According to GGA-PBE, manganese disulfide (MnS2) (Pnnm, no. 58) ((001) in-plane biaxial strain of +4.5%) has a maximum distance from S to its first-shell neighbors of 2.548 Å and an out-of-plane strain normal to (001) of -1.473 %.
At the rigid-ion Morse (force field) level, infinite-layer CoCaO2 (P4/mmm, no. 123) (-1% uniaxial strain parallel to [100]) shows an E(ε) − E(0) of 0.737 meV/atom and a tension-positive uniaxial stress of -1.964 GPa.
According to RPBE, ZrWC (Ima2) has a V/N of 13.7 Å³ per atom.
At the PET-MAD-S 1.6 (machine-learned potential) level, L12 ScPd3 (Pm-3m) shows a V/N of 15.7 Å³ per atom. In the lab, it shows a volume of 15.79 Å³/atom (diffraction).
According to HSE06@PBE, lonsdaleite (carbon) (P6_3/mmc, no. 194) ((0001) in-plane biaxial strain of +2%) has a theoretical electronic band gap of 4.48 eV. When unstrained C (diamond, Fd-3m) is measured, the band gap is 5.5 eV (bulk).
According to PET-OMat-S (machine-learned potential), MoWNb2O8 (C2/m, no. 12) (remark: doubtful: it relaxed to a cell whose proportions differ from the given one's by over 8%) has a lowest zone-centre optic mode frequency (negative when imaginary) of -109.5 cm-1.
According to GGA-PBEsol, Ge2SiC (Pmm2) has a maximum distance from C to its first-shell neighbors of 2.049 Å.
According to GGA-PBE, TiZrSi2 (Pmmn, no. 59) has a formation energy from the elements of -0.56 eV atom⁻¹.
According to GGA-PBEsol, a freestanding sheet of SnHfS4 (same cell size and shape as TiSnS4) has an electron affinity (EA) of 6.28 eV.
According to HSE06 hybrid DFT, LiRb2SbI6 (Fm-3m, no. 225) has a theoretical electronic band gap of 2.26 eV.
According to r2SCAN meta-GGA, Ni3ReLi2O8 (R-3m, no. 166) has a highest spin moment of any atom of 1.390 μ_B.
At the rev-vdW-DF2 level, Ge2Ti2Te5 (P-3m1, no. 164) (-1% uniaxial strain parallel to [11-20]) shows an average strain perpendicular to the loading direction of 0.326 %.
According to PBE+D3(BJ), SnPbAs2 (R3m, no. 160) has a ρ_calc of 5.852 g/cm^3, a mean nearest-neighbour (NN) spacing of 2.668 Å, a cell parameter a of 4.177 Å, a cell length c of 26.80 Å and an average distance from the As site to its first coordination shell of 2.719 Å.
At the GGA-PBE level, In8NiY2 (P4/mmm, no. 123) shows a formation energy from the elements of -0.35 eV atom⁻¹.
At the GGA-PBE level, NiZrSi2 (Pmn2_1, no. 31) ((100) in-plane biaxial strain of +0.75%) shows a DOS within ~0.2 eV of E_F of 0.288 states/eV per atom, an E(ε) − E(0) of 1.142 meV/atom and an average in-plane stress (tensile positive) of 1.576 GPa.
According to r2SCAN meta-GGA, Nb2SrC2 (P2/m, no. 10) has a shortest bond length from C to its first coordination sphere of 2.004 Å and a maximum distance from C to its first-shell neighbors of 2.173 Å.